[WC] B1 ZrN, (001) biaxial strain, ε = +0.8%: frequency of the lowest Γ-point optical mode (negative values denote imaginary frequencies) = 480.0 cm^-1
[PBE] SiGeO4 [Cmmm]: frequency of the lowest Γ-point optical mode (negative values denote imaginary frequencies) = 184.9 cm^-1, mean electronic dielectric constant ε∞ = 3.941
[PET-OMat-S (machine-learned potential)] W6PtAl [Pm-3]: frequency of the lowest Γ-point optical mode (negative values denote imaginary frequencies) = 88.66 cm^-1
[PET-OMAD-S (machine-learned potential)] Y6ScGaN8 [R-3m]: frequency of the lowest Γ-point optical mode (negative values denote imaginary frequencies) = 50.25 cm^-1
[PBE+D3(BJ)] Hf2ZrSe6 [P-3m1], (0001) biaxial strain, ε∥ = +1.6%, ε⊥ = 0: frequency of the lowest Γ-point optical mode (negative values denote imaginary frequencies) = 19.69 cm^-1
[MACE-MPA-0 (machine-learned potential)] CV2 [P-3m1], (0001) biaxial strain, ε = +0.75%: frequency of the lowest Γ-point optical mode (negative values denote imaginary frequencies) = 192.4 cm^-1
[r2SCAN+SOC] InGaAsBi [R3m]: frequency of the lowest Γ-point optical mode (negative values denote imaginary frequencies) = 37.71 cm^-1
[LDA] InAlPSb [P3m1], with the lattice vectors of GaAlPSb: frequency of the lowest Γ-point optical mode (negative values denote imaginary frequencies) = -28.82 cm^-1
[MACE-MPA-0 (machine-learned potential)] CuOsCa2O6 [Fm-3m]: frequency of the lowest Γ-point optical mode (negative values denote imaginary frequencies) = -239.5 cm^-1
[PET-OMAD-S (machine-learned potential)] TiIn [P4/mmm]: frequency of the lowest Γ-point optical mode (negative values denote imaginary frequencies) = 168.4 cm^-1
[PBEsol] NbAs [I41md], +2.4% biaxial strain in the (001) plane, other dimensions held: frequency of the lowest Γ-point optical mode (negative values denote imaginary frequencies) = 141.9 cm^-1
[PBE+D3(BJ)] InGaSe2 [P6_3mc], (0001) biaxial strain, ε∥ = -1.5%, ε⊥ = 0: frequency of the lowest Γ-point optical mode (negative values denote imaginary frequencies) = 19.47 cm^-1
[SevenNet-0 (machine-learned potential)] Fe2Co4InGe [R-3m]: frequency of the lowest Γ-point optical mode (negative values denote imaginary frequencies) = 89.26 cm^-1
[r²SCAN] cotunnite-type ThO2: frequency of the lowest Γ-point optical mode (negative values denote imaginary frequencies) = 60.42 cm^-1, mean electronic dielectric constant ε∞ = 5.000, polarization-averaged long-wavelength refractive index = 2.236 [experiment: ThO2 (Fm-3m): electronic permittivity = 4.7 (295 K, infrared ellipsometry); ThO2 (fluorite, Fm-3m): refractive index = 2.15]
[MACE-MPA-0 (machine-learned potential)] NbTa [P4/mmm], with the lattice vectors of HfTa: frequency of the lowest Γ-point optical mode (negative values denote imaginary frequencies) = 83.59 cm^-1
[MACE-MPA-0+D3(BJ) (machine-learned potential)] 2H-SnS2: frequency of the lowest Γ-point optical mode (negative values denote imaginary frequencies) = 200.8 cm^-1
[PET-OMAD-S (machine-learned potential)] filled skutterudite LaRu4As12 [Im-3]: frequency of the lowest Γ-point optical mode (negative values denote imaginary frequencies) = 45.82 cm^-1
[PBE] NaCuSc2Te4 [P4/mmm]: frequency of the lowest Γ-point optical mode (negative values denote imaginary frequencies) = -55.14 cm^-1
[PBE] La2O2Se [P-3m1], -3% biaxial strain in the (0001) plane, other dimensions held: frequency of the lowest Γ-point optical mode (negative values denote imaginary frequencies) = 105.2 cm^-1
[PBE+D3(BJ)] NaHF2 [R-3m], uniaxial ε_[0001] = -3.6%, ε⊥ = 0 (remark: doubtful): frequency of the lowest Γ-point optical mode (negative values denote imaginary frequencies) = 167.1 cm^-1
[SevenNet-0 (machine-learned potential)] Sb2CoNiO6 [P4mm]: frequency of the lowest Γ-point optical mode (negative values denote imaginary frequencies) = -140.7 cm^-1
[PET-OMat-S (machine-learned potential)] SnCdSSe, sheet: frequency of the lowest Γ-point optical mode (negative values denote imaginary frequencies) = 64.59 cm^-1
[PBEsol] cooperite (PtS), (100) biaxial strain, ε = +1.5%: frequency of the lowest Γ-point optical mode (negative values denote imaginary frequencies) = 104.8 cm^-1
[MACE-MPA-0 (machine-learned potential)] TaNbHf3Mn [R3m]: frequency of the lowest Γ-point optical mode (negative values denote imaginary frequencies) = -42.63 cm^-1
[PBE] TaNbC [P-3m1], (11-20) biaxial strain, ε = +1.5%: frequency of the lowest Γ-point optical mode (negative values denote imaginary frequencies) = 70.02 cm^-1
[PBE] spinel Sn3N4: frequency of the lowest Γ-point optical mode (negative values denote imaginary frequencies) = 99.94 cm^-1
[WC] RuCu2 [Fm-3m]: frequency of the lowest Γ-point optical mode (negative values denote imaginary frequencies) = 183.1 cm^-1
[MACE-MPA-0 (machine-learned potential)] L11 NiCu [R-3m], P = 4.5 GPa: frequency of the lowest Γ-point optical mode (negative values denote imaginary frequencies) = 125.4 cm^-1
[PET-OMat-S (machine-learned potential)] PdCuAl4 [P4/mmm]: frequency of the lowest Γ-point optical mode (negative values denote imaginary frequencies) = 67.53 cm^-1
[Stillinger-Weber (force field)] Cd4SSe2Te [Pm]: frequency of the lowest Γ-point optical mode (negative values denote imaginary frequencies) = 67.50 cm^-1
[PBE+D3(BJ)] Sb4S3Te3 [P2/m]: frequency of the lowest Γ-point optical mode (negative values denote imaginary frequencies) = -25.10 cm^-1
[MACE-MPA-0+D3(BJ) (machine-learned potential)] wurtzite CdS [P63mc], +1% uniaxial strain along [11-20]: frequency of the lowest Γ-point optical mode (negative values denote imaginary frequencies) = 33.00 cm^-1